First-principles data

- Ca2PtSi3 (Fmmm): DFT (r2SCAN) shear modulus 50.7 GPa, Young modulus 126 GPa, Poisson's ratio ν 0.24, density 4.79 g/cm3, inverse volume compressibility 73.6 GPa, A_U 0.82
- monoclinic ordered Zr0.5Ti0.5O2 (P2/c): DFT (r2SCAN) shear modulus 87.1 GPa, Young modulus 228 GPa, Poisson's ratio ν 0.31, density 5.30 g/cm3, inverse volume compressibility 186 GPa, A_U 0.95 [experiment: Zr0.5Ti0.5O2 (alloy, Pbcn): Young's modulus = 161 GPa (impulse excitation on ceramics of several porosities); Zr0.5Ti0.5O2 (columbite-type (alpha-PbO2), disordered cations, Pbcn): bulk modulus = 144 GPa (ceramic, 300 K, high-pressure x-ray diffraction); Zr0.5Ti0.5O2 (orthorhombic, Pbcn): density = 5.15 g/cm³ (theoretical density from unit cell)]
- triclinic Ca2La2MgO12Ti3 (P1): DFT (r2SCAN) shear modulus 92.0 GPa, Young modulus 231 GPa, Poisson's ratio ν 0.26, density 5.08 g/cm3, inverse volume compressibility 158 GPa, A_U 0.13
- Na2PbP2O7 (P-1): DFT (r2SCAN) shear modulus 22.4 GPa, Young modulus 57.2 GPa, Poisson's ratio ν 0.28, density 4.48 g/cm3, inverse volume compressibility 40.6 GPa, A_U 2.1